Crystal & Symmetry & Case & Theory & Remark & Result & measured \\
\hline
VPSe & #71 & under biaxial strain of +2.25% in the (001) plane, other dimensions fixed & DFT (PBEsol) & - & net spin moment 0.1 μ_B/atom & - \\
orthorhombic Ni$_4$B$_3$ & - & - & DFT (r2SCAN) & - & density of states within about 0.4 eV of the Fermi energy 0.326 states/eV per atom & - \\
Co$_3$PtPdNi$_7$ & #69 & - & DFT (PBEsol) & - & density of states within about 0.4 eV of the Fermi energy 1.366 states/eV per atom; spin polarisation of the electronic states near the Fermi level -68.95 %; highest spin moment of any atom 1.830 μB & - \\
CaMoF6 & Fm-3m & - & PBEsol+DMFT & - & largest screened d-shell local moment in the paramagnetic phase 1.860 μB; largest instantaneous d-shell magnetic moment 2.083 μB & - \\
Sr$_2$PtCu & #194 & under biaxial strain of +3% in the (0001) plane & hybrid DFT (HSE06) & - & theoretical band gap 0.0 eV & - \\
CsClF$_2$ & #194 & - & WC & - & m$_e$* 1.48 m0 & - \\
NaLiHgTe$_2$ & #119 & - & DFT (PBEsol) & - & average volume per atom 28 Å3/atom & - \\
LaF$_2$I & #166 & under biaxial strain of +3% in the (0001) plane & rev-vdW-DF2 & - & average volume per atom 23 Å3/atom & - \\
Ti$_3$NbC$_2$N$_2$ & #160 & - & PET-OMat-S (machine-learned potential) & - & formation energy from the elements -1.2 eV/atom & - \\
Fe$_2$PtNi$_3$ & #123 & under biaxial strain of -0.8% in the (001) plane & DFT (PBEsol) & - & strain perpendicular to the (001) plane 0.946 % & - \\
PbCdSn$_4$S$_6$ & #10 & P = 6 GPa & DFT (r2SCAN) & - & lattice parameter along the a axis 6.957 Å; unit-cell parameter b 3.989 Å; c 9.642 Å; mass density 6.123 g/cm3; ⟨d$_{NN}$⟩ 2.771 Å; distance from sulfur to the closest atom in its first coordination shell 2.726 Å & - \\
SrTa2Sb2O11 & Cm & - & RS-DDH & - & theoretical band gap 4.4 eV & - \\
CuGaO2 & Pna21 & -2.4% uniaxial strain along [001], other dimensions held & PET-OMat-S (machine-learned potential) & - & strain energy 4.079 meV per atom; uniaxial normal stress (compression negative) -4.430 GPa & - \\
AlAu$_3$O$_6$ & #12 & -0.5% [010] uniaxial strain & DFT (r2SCAN) & - & strain energy 0.294 meV per atom; uniaxial normal stress (compression negative) -1.193 GPa & - \\
TiNiCu & #63 & with the lattice vectors of TiRhCu & DFT (PBEsol) & - & ⟨d$_{NN}$⟩ 2.573 Å; avg. NN distance at the Ni site (12 neighbors) 2.683 Å & - \\
TiNiCuAl & P-3m1 & - & DFT (PBEsol) & - & lowest optical-branch frequency at the BZ center (negative for an imaginary mode) 110.1 cm⁻¹ & - \\
C$_{14}$H$_{14}$N$_4$O$_6$ & #2 & +3% [100] uniaxial strain & PET-MAD-S 1.6+D3(BJ) (machine-learned potential) & - & lowest optical-branch frequency at the BZ center (negative for an imaginary mode) 47.70 cm⁻¹ & - \\
C$_2$N$_2$Se$_3$ & #62 & P = 3 GPa & r2SCAN+D3(BJ) & - & m$_e$* 0.61 m0 & - \\
C$_{10}$H$_4$F$_3$NO$_2$S & #14 & P = 4 GPa & LAK & doubtful & harmonic mean of the directional hole effective masses 4.079 m0 & - \\
Cd2HgS2Te & Imm2 & - & Stillinger-Weber (force field) & - & isotropic shear modulus μ (Hill approximation) 27.39 GPa; Hill-averaged Young's modulus 70.42 GPa; Hill-averaged Poisson ratio 0.285; speed of sound (longitudinal, polycrystalline) 3.835 km s⁻¹; v$_t$ (polycrystal) 2.102 km s⁻¹; elastic Debye temperature θ$_D$ 231.0 K & - \\
LaPdAl$_5$ & #123 & - & DFT (PBEsol) & - & bulk modulus B 86 GPa & - \\
As$_4$Se$_2$S$_3$ & #15 & -3.6% [100] uniaxial strain & r2SCAN+D3(BJ) & - & lattice parameter along the a axis 9.629 Å; unit-cell parameter b 11.16 Å; c 8.823 Å; mass density 4.108 g/cm3; ⟨d$_{NN}$⟩ 2.298 Å; distance from selenium to the closest atom in its first coordination shell 2.352 Å & - \\
nitrogen & #20 & P = 0.5 GPa & M06-SX & - & theoretical smallest valence-to-conduction band gap at the same k-point 10.37 eV; median optical transition energy 14.78 eV & N2 (Pa-3): optical gap = 8.5 eV (film, 6 K, VUV absorption) \\
In$_4$Al$_3$P$_2$As$_5$ & #160 & - & PET-MAD-S 1.6 (machine-learned potential) & - & lowest optical-branch frequency at the BZ center (negative for an imaginary mode) 29.27 cm⁻¹ & - \\
Ba$_3$SrGe$_2$O$_8$ & #38 & applied [100]–[010] shear of +3% & DFT (PBEsol) & - & strain energy 2.276 meV per atom; τ$_{shear}$ 1.712 GPa & - \\
arsenic triselenide & - & 2D sheet, +2.4% in-plane biaxial strain & DFT (PBEsol) & - & conduction band minimum below the vacuum level 4.8 eV & - \\
RbYO$_2$ & #166 & applied [11$\bar{2}$0]–[1$\bar{1}$00] shear of +3.38% & WC & - & theoretical smallest valence-to-conduction band gap at the same k-point 3.684 eV & - \\
monoclinic zinc molybdate & - & - & hybrid DFT (HSE06) & - & photon energy at which the absorption coefficient reaches 10 μm⁻¹ 4.407 eV; optical reflectivity at a wavelength of 589 nm 15.64 %; n(589 nm) 2.308; extinction coefficient at 589 nm 0.000; n(193 nm) 2.001 & - \\
Lu$_3$NbO$_7$ & #62 & - & hybrid DFT (HSE06) & - & bulk modulus B 145 GPa & - \\
Ca$_2$TaO$_3$ & #71 & P = 4 GPa & mBEEF & - & density of states within about 0.2 eV of the Fermi energy 0.399 states/eV per atom & - \\
Bi$_3$AsS$_2$Te$_4$ & #160 & with the lattice vectors of Bi$_3$SbS$_2$Te$_4$ & DFT (r2SCAN) & - & theoretical smallest valence-to-conduction band gap at the same k-point 0.444 eV & - \\
C$_{28}$H$_{20}$F$_4$N$_6$ & #11 & - & optPBE-vdW & doubtful: the cell isn't fully relaxed & average volume per atom 10 Å3/atom & volume = 10.27 Å³/atom (150 K, diffraction) \\